Task: estimate the r2SCAN meta-GGA result for InGa<sub>6</sub>P<sub>7</sub> in Imm2, orthorhombic (under biaxial strain of +2.4% in the (001) plane) (remark: without LO-TO splitting).
Answer: top optical phonon 374 cm⁻¹

Task: estimate the vdW-DF result for WV2S6 in R-3.
Answer: energy of formation -0.96 eV per atom

Q: What does r2SCAN meta-GGA give for ordered Sn<sub>0.5</sub>Si<sub>0.5</sub>O<sub>2</sub> in P2/c, monoclinic?
A: The mean electron mass is 0.31 electron masses.

Q: What does PET-OMat-S (machine-learned potential) give for Sn<sub>7</sub>Ge<sub>3</sub>PbSi in P3m1, trigonal (at p = 4.5 GPa)?
A: The lowest optical phonon at the zone centre (negative if imaginary) is 19.37 cm⁻¹.

Q: What does HSE06 hybrid DFT give for Rb<sub>2</sub>PI<sub>5</sub> in I4mm, tetragonal?
A: The volume is 46.2 Å³ per atom.

Task: estimate the PET-OMat-S (machine-learned potential) result for CdHg2ZnTe4 in P-4m2.
Answer: bulk modulus 35 GPa

Q: What does DFT (PBEsol) give for Ca<sub>2</sub>Rh<sub>3</sub>Li in R-3m, rhombohedral?
A: The elastic constant C13 is 44.43 GPa, the elastic constant C33 is 134.5 GPa, the elastic constant C44 is 25.44 GPa, the largest spin moment on one atom is 0.260 μB, the Poisson's ratio (Hill average) is 0.350 and the longitudinal speed of sound in a polycrystal is 4.677 km/s.

Q: What does HSE06 hybrid DFT give for Ag<sub>2</sub>CO<sub>3</sub> (silver(I) carbonate) in P2<sub>1</sub>/m, monoclinic?
A: The lowest optical phonon at the zone centre (negative if imaginary) is 18.56 cm⁻¹.

Task: estimate the r2SCAN meta-GGA result for TiMn<sub>2</sub>Ga in Fm-3m, cubic (remark: doubtful).
Answer: density of states within about 0.2 eV of the Fermi level 0.707 states/eV per atom, mean Fermi velocity 4.161 10⁵ m/s, spin polarisation near the Fermi level -27.06 % and largest spin moment on one atom 3.259 μB

Task: estimate the DFT-LDA result for Zn<sub>3</sub>S<sub>2</sub>Te in I-4m2, tetragonal ([001] axis strained by -1.5%, remaining dimensions unchanged).
Answer: energy relative to the unstrained cell 1.487 meV/atom and uniaxial stress, positive in tension -1.471 GPa

Q: What does PET-MAD-S 1.6 (machine-learned potential) give for rock-salt tantalum monocarbide in Fm-3m, cubic (-1.5% axial strain in the [111] direction)?
A: The volume is 11.0 Å³ per atom.
In the lab, unstrained TaC (Fm-3m) shows a volume of 11.04 Å³/atom (diffraction).

Q: What does rMS-RPBEl give for alpha-dimagnesium tricarbide?
A: The energy of formation is 0.12 eV per atom.
Experiment gives Mg2C3 (Pnnm) a formation enthalpy of 79.5 kJ/mol (quoted from the NIST-JANAF tables).

Q: What does WC give for m-lanthanum orthoniobate (-1.6% axial strain in the [001] direction)?
A: The theoretical smallest direct gap is 3.852 eV.
Experimentally, LaNbO4 (C2/c) has an optical gap of 4.35 eV (from a fit that allows for excitons, at an unstated temperature, by diffuse reflectance, on a powder).

Task: estimate the HSE06 hybrid DFT result for CdHgVO<sub>4</sub> in Cm, monoclinic.
Answer: net moment 0.14 μB per atom

Q: What does PET-MAD-S 1.6 (machine-learned potential) give for Y<sub>3</sub>InS in Pm-3m, cubic?
A: The energy of formation is -1.09 eV per atom.

Q: What does HSE06 hybrid DFT give for La<sub>3</sub>Tl<sub>2</sub>Al in C2/m, monoclinic?
A: The density of states within about 0.4 eV of the Fermi level is 0.495 states/eV per atom.